{"formula": "Pt5Ga2Al", "sg": "Pbam, no. 55", "xc": "DFT-r2SCAN", "formation energy [eV per atom]": -0.7}
{"formula": "L12 TaIr3", "sg": "Pm-3m", "case": "(110) surface", "xc": "DFT-r2SCAN", "work function [eV]": 4.4}
{"formula": "CaIn3", "sg": "Pm-3m", "xc": "DFT-r2SCAN", "shear modulus [GPa]": 25, "Young's modulus [GPa]": 64}
{"formula": "Mn6FeCo", "sg": "P4/mmm, no. 123", "xc": "DFT-r2SCAN", "energy given off on taking up N2 [eV per molecule]": 3.10, "mass that the first step takes up as N2 [%]": 3.2}
{"formula": "TiRh8(4 1 1) surface", "sg": "I4/mmm, no. 139", "xc": "DFT-r2SCAN", "surface energy [J/m²]": 2.4}
{"formula": "ordered In0.5GaAl0.5O3", "sg": "C2/c, no. 15", "xc": "G0W0 with spin-orbit coupling", "calculated band gap [eV]": 4.6}
{"formula": "YCu2Ge2", "sg": "I4/mmm, no. 139", "xc": "DFT-r2SCAN", "bulk modulus [GPa]": 111}
{"formula": "huanzalaite (magnesium tungstate)", "xc": "r²SCAN+U", "formation energy [eV per atom]": -2.6, "experimental value": "formation enthalpy = -1517 kJ/mol (298 K, Kubaschewski's thermochemical tables)"}
{"formula": "Co3Ir7", "sg": "C2/m", "xc": "DFT-r2SCAN", "volume [Å³ per atom]": 13}
{"formula": "defect chalcopyrite zinc gallium telluride", "xc": "DFT-r2SCAN", "density [g/cm³]": 5.51, "energy above competing phases [meV/atom]": -16, "cohesive energy [eV/atom]": 2.79, "experimental value": "density = 5.67 g/cm³ (defect chalcopyrite, structure type marked uncertain)"}
{"formula": "MoZnAl2(1 1 2) surface", "sg": "I-4m2, no. 119", "xc": "DFT-r2SCAN", "work function [eV]": 4.4}
{"formula": "KLaTe2", "sg": "R-3m, no. 166", "xc": "derived from r²SCAN and from the RPA on formation and cohesion (on r²SCAN's orbitals)", "excess of the RPA's formation energy over the functional's [eV per atom]": 0.117}
{"formula": "MgHf2C", "sg": "P63/mmc, no. 194", "case": "compare: elements", "xc": "BEEF-vdW", "formation energy in BEEF-vdW [eV per atom]": -0.440, "spread of the formation energy over BEEF-vdW's ensemble [eV per atom]": 0.113}
{"formula": "Co9Si4B2(1 0 1) surface", "sg": "I-42m, no. 121", "xc": "DFT-r2SCAN", "surface energy [J/m²]": 2.4}
{"formula": "NiRh3Zn4", "sg": "P4/mmm", "xc": "DFT-r2SCAN", "volume [Å³ per atom]": 13}
{"formula": "cubic AlV2O4(1 0 1) surface", "xc": "DFT-r2SCAN", "surface energy [J/m²]": 2.2}
{"formula": "HfMoN", "sg": "P4/nmm, no. 129", "xc": "DFT-r2SCAN", "magnetic moment [μB per atom]": 0.0}
{"formula": "CuMn5S8", "sg": "F-43m", "xc": "PBEsol+DMFT at 600 K with a fixed double counting", "magnetic ions' share of the states at the poorer edge of the gap by DMFT, taken as 0 if there is no gap or a wide band sets it [%]": 0.00}
{"formula": "ScTiVO4", "sg": "P4122, no. 91", "case": "double counting: following, bands: r2scan, kelvin: 600", "xc": "r²SCAN+DMFT at 600 K, paramagnetic", "paramagnet's largest lasting local moment along one axis by DMFT [μB]": 2.88}
{"formula": "GaIr2O6", "sg": "P42/mnm, no. 136", "xc": "DFT-r2SCAN", "formation energy [eV per atom]": -1.2}
{"formula": "Ga2O3", "sg": "Cc", "xc": "DFT-r2SCAN", "magnetic moment [μB per atom]": 0.0}
{"formula": "Fe5Ge2(01-18) surface", "sg": "R-3m, no. 166", "xc": "r²SCAN+rVV10", "surface energy [J/m²]": 1.9}
{"formula": "MgGaF5", "sg": "C2221, no. 20", "xc": "the RPA on the volume (on r²SCAN's orbitals)", "volume by the RPA [Å³ per atom]": 10.93}
{"formula": "D03 Fe3Ga", "xc": "DFT-PBEsol", "density [g/cm³]": 8.66, "energy above competing phases [meV/atom]": 18, "states at Fermi level [per eV per atom]": 0.64}
{"formula": "Mg2Ge3O8", "sg": "P63mc, no. 186", "xc": "DFT-HSE06", "calculated least direct gap [eV]": 4.83}
{"formula": "Sc6AsS5", "sg": "C2/m", "xc": "DFT-r2SCAN", "density [g/cm³]": 3.85, "energy above competing phases [meV/atom]": 12, "cohesive energy [eV/atom]": 5.51, "states at Fermi level [per eV per atom]": 0.50}
{"formula": "chalcopyrite ZnGeP2", "sg": "I-42d", "xc": "derived from G₀W₀@HSE06", "widening of HSE06's gap by G0W0 [eV]": 0.26}
{"formula": "Ba2OTe", "sg": "P4/nmm", "xc": "DFT-HSE06", "calculated band gap [eV]": 2.6, "experimental value": "band gap = 2.93 eV (single crystal, optical absorption edge)"}
{"formula": "h-yttrium indium oxide(21-30) surface", "xc": "DFT-r2SCAN", "surface energy [J/m²]": 1.2}
{"formula": "Ruddlesden-Popper Sr3Fe2O6", "xc": "DFT-r2SCAN", "magnetic moment [μB per atom]": 0.0}
{"formula": "Zn3Al2S6", "sg": "R3, no. 146", "xc": "DFT-r2SCAN", "remark": "the crystal is unstable", "energy to give off solid S [eV per S atom]": 1.82}
{"formula": "Sc2IrO6", "sg": "P42/mnm, no. 136", "xc": "DFT-r2SCAN", "calculated band gap [eV]": 0.3}